Calculations on tetragonal ordered Sn₀.₅Si₀.₅O₂ (space group I4₁md, No. 109) (+1% uniaxial deformation along [001]) with revPBE yield a computed band gap Eg of 2.11 eV. With DFT-PBEsol, we obtain for tetragonal MgLa₆Si (space group P4/mmm, No. 123) a D_calc of 6.284 g/cm³, a mean NN distance of 3.373 angstrom, an a of 4.909 angstrom, a lattice parameter c of 9.714 angstrom and a mean Si-site bond distance (CN = 12) of 3.384 angstrom. Calculations on monoclinic YScTi₂O₆ (space group P2₁/c, No. 14) with MACE-MPA-0 (machine-learned potential) (remark: without LO-TO splitting) yield a top zone-centre optical mode of 582 cm⁻¹. With DFT-PBEsol, we obtain for orthorhombic LiInSe₂ (space group Pna2₁, No. 33) ((010)-plane biaxial strain: -2%) a me* of 0.21 m_0. Calculations on cubic CoNiSi (space group F-43m, No. 216) with DFT-PBE yield an electronic density of states near the Fermi level (within about 0.2 eV) of 1.468 states/eV per atom, an average Fermi velocity of 2.017 10⁵ m/s, a spin polarisation of the electronic states near the Fermi level of -64.42 % and a largest single-site spin moment (m_max) of 1.297 μ_B. With DFT (LDA), we obtain for rhombohedral ordered MnSe₀.₅Te₀.₅ (space group R3m, No. 160) ((10-10)-layered antiferromagnetic order) a largest single-site spin moment (m_max) of 4.096 μ_B. Measurements on unstrained SnPbO3 (Fd-3m) find a band gap of 2.8 eV (powder, UV-vis diffuse reflectance). Calculations on orthorhombic SnPbO₃ (space group Amm2, No. 38) ((001)-plane biaxial strain: -1.2%) with DFT-HSE06 yield a computed band gap Eg of 3.10 eV. Calculations on Mn3CuF8 (space group P-42m) with PET-OMat-S (machine-learned potential) yield a wavenumber of the lowest-lying optical phonon at the Brillouin zone centre (negative if imaginary) of -99.59 cm⁻¹.